Crystal  Space group  Functional  Remark  Atomic volume [Å³/atom]  experiment
rhombohedral cobalt titanium trioxide  R-3, rhombohedral  PET-OMATPES (a learned potential that was trained on r2SCAN), at its own relaxed structure and not DFT's  -  10  volume = 10.27 Å³/atom (diffraction)
hexagonal lutecium  P6₃/mmc, hexagonal  vdW-DF-cx  -  28  volume = 29.69 Å³/atom (diffraction)
beta-yttrium(III) fluoride  -  DFT (PBEsol)  -  12  volume = 11.95 Å³/atom (diffraction)
WOF4  P-1  DFT (PBEsol)  it relaxed far from the starting structure  19  WOF4 (C2/m): volume = 14.86 Å³/atom (diffraction)